DFT results

| Compound | Symmetry | Functional | Volume [Å³/atom] | measured |
|---|---|---|---|---|
| beta-N2SZr2 | - | vdW-DF3-opt2 | 14 | volume 14.47 Å³/atom (diffraction) |
| Br2Pb2Te | C2/m | HSEsol | 37 | - |
| chalcopyrite BCuSe2 | I-42d | HSEsol | 16 | - |
| InSbSn2 | I-42d | r2SCAN+rVV10 | 35 | - |
| ordered HgSe0.75S0.25 | Pmn21 | r2SCAN | 29 | - |
| Fe2Mo3NaO12 | P-1 | r2SCAN+U | 15 | volume 14.37 Å³/atom (293 K, diffraction) |
| N3TaTh | Pnma | r2SCAN | 13 | - |
| α-GeSe | - | vdW-DF-cx | 22 | volume 22.57 Å³/atom (diffraction) |